HSE06 predicts that HfPt2Ga (P63/mmc) has a cell volume per atom of 17.0 Å^3/atom. r²SCAN predicts that Ga7P3As3Sb (R3m) (+1.2% uniaxial strain along [0001]) has a cell volume per atom of 22.6 Å^3/atom. r²SCAN predicts that Mo2RhNi (P4/mmm) has a cell volume per atom of 13.7 Å^3/atom. Experimentally, unstrained TiO2 (Pnma) has a volume of 11.43 Å³/atom (diffraction). GFN1-xTB (tight binding) predicts that ramsdellite-type TiO2 (biaxially strained by +2.4% in the (100) plane) has a cell volume per atom of 10.2 Å^3/atom. SOGGA predicts that Rh2PtCu3 (Pm) has a cell volume per atom of 12.7 Å^3/atom. MACE-MPA-0 (machine-learned potential) predicts that MgZnO2 (Pmn21) (biaxially strained by +0.8% in the (001) plane) has a cell volume per atom of 12.9 Å^3/atom. Experimentally, WS2 (R3m) has a volume of 17.74 Å³/atom (diffraction). r2SCAN+D3(BJ) predicts that WS2 (R-3m) has a cell volume per atom of 17.9 Å^3/atom. When unstrained BeO (P42/mnm) is measured, the volume is 6.97 Å³/atom (diffraction). LDA predicts that BeO (P42/mnm) (+2% uniaxial strain along [110]) has a cell volume per atom of 7.0 Å^3/atom.